Al₅AsSb₄ (space group R3m, #160), at p = 3 GPa / PET-MAD-S 1.6 (machine-learned potential) / volume per atom 26.8 Å^3/atom
ZrTiPt₂Si₂ (space group P4̄m2, #115), (100) in-plane biaxial strain of -2.4% / r2SCAN+D3(BJ) / volume per atom 17.2 Å^3/atom
HfTiMoCu (space group Imm2, #44) / HSE / volume per atom 16.2 Å^3/atom
Rh₂AgSn (space group Fm3̄m, #225) / PET-MAD-S 1.6 (machine-learned potential) / volume per atom 16.0 Å^3/atom
Mg4SnZnO6 (space group C2/m) / SevenNet-0+D3(BJ) (machine-learned potential) / volume per atom 10.6 Å^3/atom
Rb2NaLiZn2Se4 (space group C222) / r²SCAN / volume per atom 25.7 Å^3/atom
Ta₄W (space group I4/m, #87) / HSE12s / volume per atom 17.6 Å^3/atom
Rb₂AuF (space group Cmcm, #63) / WC / volume per atom 29.1 Å^3/atom
zinc-blende gallium mononitride (space group F4̄3m, #216) / PET-OMat-S (machine-learned potential) / volume per atom 11.8 Å^3/atom [measured: GaN (P63mc): volume = 11.52 Å³/atom (diffraction)]
Mg4SSe3 (space group Pm-3m) / PET-OMat-S (machine-learned potential) / volume per atom 20.2 Å^3/atom
Zn₂Cd₄SeTe₅ (space group P3m1, #156) / PET-MAD-S 1.6 (machine-learned potential) / volume per atom 31.8 Å^3/atom
B3 beryllium monosulfide, (110) in-plane biaxial strain of -1% / OFR2 / volume per atom 14.1 Å^3/atom